DFT results

| formula | space group | case | measured | functional | remark | result |
|---|---|---|---|---|---|---|
| Ag3Cu3Bi2 | Pmm2, orthorhombic | +3% equibiaxial strain in (001) | - | DFT-PBE | - | unit-cell edge length a 4.596 Å; unit-cell parameter b 5.980 Å; cell parameter along the c axis 5.607 Å; ρ 10.05 g cm⁻³; average distance from each atom to its closest neighbor 2.757 Å; min. Ag–1NN distance 2.760 Å |
| rock salt potassium chloride | - | at 1 GPa | KCl (Fm-3m) at ambient pressure: band gap 8.69 eV (ambient conditions) | DFT (r2SCAN) | - | theoretical smallest valence-to-conduction band gap at the same k-point 6.004 eV |
| Ni3Ag3Sn2 | Pmm2, orthorhombic | - | - | DFT-PBEsol | - | ΔEf 0.02 eV per atom |
| Sr2RuFeO6 | P4/mmm, tetragonal | - | - | rVV10 | - | density of states N(E) averaged over approximately EF ± 0.2 eV 0.487 states/eV per atom; highest spin moment of any atom 2.773 Bohr magnetons |
| wurtzite gallium(III) nitride | P63mc, hexagonal | +2.4% equibiaxial strain in (0001) | - | GFN1-xTB (tight binding) | - | frequency of the lowest Γ-point optical mode (negative values denote imaginary frequencies) 95.47 cm⁻¹ |
| Nb5MoN6 | Amm2, orthorhombic | - | - | DFT-PBE | - | unit-cell edge length a 5.563 Å; unit-cell parameter b 2.968 Å; cell parameter along the c axis 15.42 Å; ρ 8.407 g cm⁻³; average distance from each atom to its closest neighbor 2.195 Å; min. Nb–1NN distance 2.192 Å |
| AgMgHBr2 | P2/m | on the lattice of NaMgHBr2 | - | DFT-PBEsol | - | average distance from each atom to its closest neighbor 2.475 Å; average of the 8 shortest interatomic distances from the Ag site 3.136 Å |
| SnCdO2 | P4/nmm, tetragonal | keeping the SnGeO2 lattice | - | rev-vdW-DF2 | - | average distance from each atom to its closest neighbor 2.165 Å; average of the 4 shortest interatomic distances from the Cd site 2.247 Å |
| MoNbN2 | P-6m2, hexagonal | - | - | MACE-MPA-0 (machine-learned potential) | - | ΔEf -0.60 eV per atom |
| Fe3Co2 | I4/mmm | - | - | DFT-PBEsol | - | cell volume per atom 11.0 Å³/atom |
| AuIn | Cmmm, orthorhombic | at 6 GPa | - | DFT-PBEsol | - | cell volume per atom 19.1 Å³/atom |
| cuprite (copper(I) oxide) | - | -1.2% equibiaxial strain in (111) | unstrained Cu2O (cuprite, Pn-3m): highest zone-centre phonon 605 cm⁻¹ (single crystal, infrared reflectance with Kramers-Kronig transformation) | rigid-ion Morse (force field) | without LO-TO splitting | highest Γ-point phonon frequency 724 cm⁻¹ |
| Ba2ZrSnO6 | P4/mmm, tetragonal | - | - | DFT-PBEsol | - | ρ 6.726 g cm⁻³; average distance from each atom to its closest neighbor 2.238 Å; unit-cell edge length a 4.166 Å; cell parameter along the c axis 8.261 Å; average of the 6 shortest interatomic distances from the Sn site 2.071 Å |
| titanium (Ti) | Im-3m, cubic | - | volume 17.68 Å³/atom (298 K, diffraction) | DFT-PBEsol | - | cell volume per atom 16.5 Å³/atom |
| GePbCSn | P3m1, trigonal | - | - | rev-vdW-DF2 | - | cell volume per atom 23.1 Å³/atom |
| CdCu2O3 | P3m1 | -0.8% biaxial strain in the (0001) plane | - | DFT-PBEsol | - | cell volume per atom 12.5 Å³/atom |
| LiSiNO | Pca21, orthorhombic | uniaxial strain ε = -2.4% along [010] | - | PBE+D3 | - | theoretical smallest valence-to-conduction band gap at the same k-point 5.599 eV |
| FeNi3B2 | Fmm2 | +3% uniaxial strain along [010], other dimensions held | - | PET-OMat-S (machine-learned potential) | not the ground state | E_strained − E_unstrained 9.010 meV per atom; uniaxial stress (tension positive) 10.37 GPa |
| TiP-type molybdenum monocarbide | - | - | MoC (NaCl type, Fm-3m): band gap 0 eV (a metal, no gap) | DFT (r2SCAN) | - | theoretical energy band gap 0.00 eV |
| Ga5AlP3As3 | Cm | +2% uniaxial strain along [100] | - | PET-OMat-S (machine-learned potential) | - | E_strained − E_unstrained 2.363 meV per atom; uniaxial stress (tension positive) 1.740 GPa |
| ordered Mg0.25Hg0.75S | Pm, monoclinic | - | - | DFT-PBEsol | - | theoretical energy band gap 0.22 eV |
| ordered AlAs0.5Sb0.5 | Cm, monoclinic | - | - | DFT-PBE | - | unit-cell edge length a 21.98 Å; unit-cell parameter b 4.230 Å; cell parameter along the c axis 7.331 Å; ρ 3.890 g cm⁻³; average distance from each atom to its closest neighbor 2.540 Å |
| magnesium chromite (MgCr2O4) | Cmc21, orthorhombic | uniaxial strain ε = -0.5% along [001] | - | rigid-ion Morse (force field) | - | E_strained − E_unstrained 0.241 meV per atom; uniaxial stress (tension positive) -1.630 GPa |
| LiCoNbO4 | P4322 | - | - | DFT (r2SCAN) | - | magnetization M 0.00 μ_B/atom |
| zinc blende silver(I) bromide | - | +1% equibiaxial strain in (001) | unstrained AgBr (Fm-3m): electron mass 0.289 m_e (polaron mass, cyclotron resonance) | GFN1-xTB (tight binding) | - | average electron effective mass 0.67 m_0 |
| KAg2BN2 | I4/mmm, tetragonal | - | - | PET-OMat-S (machine-learned potential) | without LO-TO splitting | highest Γ-point phonon frequency 1617 cm⁻¹ |
| BN | - | sheet, -2.4% uniaxial strain along a shortest lattice vector | - | DFT-PBE | - | E_strained − E_unstrained 14.18 meV per atom; uniaxial stress (tension positive) -6.981 N/m |
| alpha-zinc sulphate | - | -3% biaxial (100) strain at constant perpendicular cell length | - | DFT-PBE | - | E_strained − E_unstrained 11.22 meV per atom; mean biaxial stress (tension positive) -4.720 GPa |
| TaNiAl2 | I-4m2 | - | - | DFT-PBE | - | unit-cell edge length a 3.808 Å; cell parameter along the c axis 8.167 Å; ρ 8.235 g cm⁻³; average distance from each atom to its closest neighbor 2.692 Å; min. Ta–1NN distance 2.692 Å; longest Ta–X distance (X = first-shell neighbor) 2.792 Å |
| Zn3S2Se | P3m1, trigonal | at 6 GPa | - | GW (G0W0 from PBE) | - | theoretical energy band gap 2.73 eV |
| ZIS (ZnIn2S4) | - | sheet | - | HSE06+D3(BJ) | - | theoretical energy band gap 0.18 eV |
| In2GaAl3As6 | P3m1, trigonal | - | - | DFT (LDA) | doubtful: it includes the strain energy of another functional's geometry | ΔEf -0.31 eV per atom |